- CoB (space group Pnma): PET-MAD-S 1.6 (machine-learned potential) volume 7.5 Å³ per atom [observed: volume 7.86 Å³/atom (diffraction)]